Calculated properties

Ga4NP3 (space group Cm) by r2SCAN+D4 -> theoretical maximum gap around the Fermi energy 0.900 eV, theoretical HOMO-LUMO energy gap ΔE_HL 0.900 eV
rhombohedral Mg2SeI2 (space group R-3m, No. 166), sheet, layer count 3 by DFT (LDA) -> conduction band minimum below the vacuum level 3.84 eV
rhombohedral V3Mo4 (space group R-3, No. 148) by DFT (LDA) -> density of states N(E) averaged over approximately E_F ± 0.4 eV 0.745 states/eV per atom
triclinic Ga5PAs2Sb2 (space group P1, No. 1), neutral point defect P_Ga (site 2 of 5), pure-element reservoirs, 30-atom supercell by DFT-HSE06 (remark: doubtful: it includes the strain energy of another functional's geometry) -> formation enthalpy 2.56 eV
1T-Ta2CS2 (space group P-3m1), sheet, 1 layer by r2SCAN+D3(BJ) -> cleavage energy 0.50 J m-2
SrCa5S6 (space group C2/m), Bi substituting for S (site 1 of 2), 1 in 18 by DFT-r2SCAN -> net magnetic moment of the simulation cell (spin only) 1 μ_B, maximum local spin moment 0.431 μ_B
La3CrAlS7 (space group P63), Se substituting for S (site 1 of 3), 1 in 14 by r2SCAN+rVV10 -> net magnetic moment of the simulation cell (spin only) 8 μ_B, maximum local spin moment 3.562 μ_B
tetragonal Hg2Zn3S4Se (space group I-4m2, No. 119), neutral point defect Se_Hg, pure-element reservoirs, 30-atom supercell by optB88-vdW (remark: doubtful: it includes the strain energy of another functional's geometry) -> formation enthalpy 2.39 eV
Cu4AlGa3Se2Te6 (space group P1) by DFT-r2SCAN -> ΔE_f -0.39 eV atom⁻¹
cubic antiperovskite Ca3SiO, point defect Bi_Si, 1 out of 7 by r2SCAN+D3(BJ)-ATM -> theoretical maximum gap around the Fermi energy 0.252 eV, theoretical HOMO-LUMO energy gap ΔE_HL 0.000 eV [expt.: undoped Ca3SiO (Pnma): band gap 0.87 eV (powder, diffuse reflectance)]
rhombohedral Sc2GaAl2N5 (space group R-3m, No. 166), point defect C_N (next to 3 Ga and 3 Sc), C doping level: 5% by DFT-HSE06 (remark: doubtful: the cell isn't fully relaxed) -> theoretical maximum gap around the Fermi energy 1.992 eV, theoretical HOMO-LUMO energy gap ΔE_HL 0.000 eV
tetragonal ordered In0.2Ga0.8As (space group I-4m2, No. 119), neutral point defect V_As (site 2 of 3), pure-element reservoirs, 30-atom supercell by DFT-HSE06 (remark: doubtful: it includes the strain energy of another functional's geometry) -> formation enthalpy 3.68 eV
trigonal Pd2Ge (space group P31m, No. 157), point defect Bi_Ge (site 1 of 2), 1 out of 9 by r2SCAN+SOC -> density of states N(E) averaged over approximately E_F ± 0.4 eV 0.209 states/eV per atom
CuAgGe2P2S2 (space group Pm) by PET-MAD-S 1.6 (machine-learned potential) -> mixing enthalpy with respect to R3m CuGePS and R3m AgGePS 19.68 meV/atom
1T-PtSe2 (space group P-3m1), Mg substituting for Pt, 16.7% Mg by r2SCAN+D3(BJ) -> unit-cell edge length a 3.756 Å, c 5.069 Å, mean dopant–neighbour distance over the 6 closest atoms 2.649 Å, relative change in mean atomic volume -1.659 %
monoclinic Sc6O5 (space group C2/m, No. 12), point defect F_O (site 3 of 3), 1 out of 15 by DFT-r2SCAN -> unit-cell edge length a 5.485 Å, b 9.513 Å, c 5.452 Å, mean dopant–neighbour distance over the 6 closest atoms 2.350 Å, relative change in mean atomic volume 0.963 %
trigonal ZrTiNb2N4 (space group P3m1, No. 156), (11-20) face, 4.5 Å thin film by DFT-r2SCAN -> work function 3.79 eV
LaPd2Sn2 (space group C2/m) by DFT-PBEsol -> density of states N(E) averaged over approximately E_F ± 0.2 eV 0.531 states/eV per atom
Sc5Pd4Al, (101) film, approximately 10 Å thick, {510} in cubic notation, with gold replacing the outermost palladium by DFT (LDA) -> density of states N(E) averaged over approximately E_F ± 0.2 eV 0.808 states/eV per atom
monoclinic CaPb2O2Cl2 (space group C2/m, No. 12), sheet, 1-layer by DFT-HSE06 (remark: doubtful: it includes the strain energy of another functional's geometry) -> ΔE_f -1.75 eV atom⁻¹
Pb4S2SeTe (space group Pm), neutral Te vacancy, 32-atom cell, from the pure elements by DFT-HSE06 (remark: doubtful: it includes the strain energy of another functional's geometry) -> formation enthalpy 1.67 eV
tetragonal BaCuGe3 (space group I4mm, No. 107), (100) face, 9.0 Å thin film by DFT-HSE06 (remark: doubtful: it includes the strain energy of another functional's geometry) -> surface formation energy 0.63 J m-2
trigonal In2Te (space group P-3m1, No. 164), (0001) face, 22.1 Å thin film by WC -> work function 3.70 eV
cubic ordered Mg0.25Hg0.75S (space group P-43m, No. 215), point defect Au_Mg, 1 out of 4 by r2SCAN+SOC -> theoretical HOMO-LUMO energy gap ΔE_HL 0.000 eV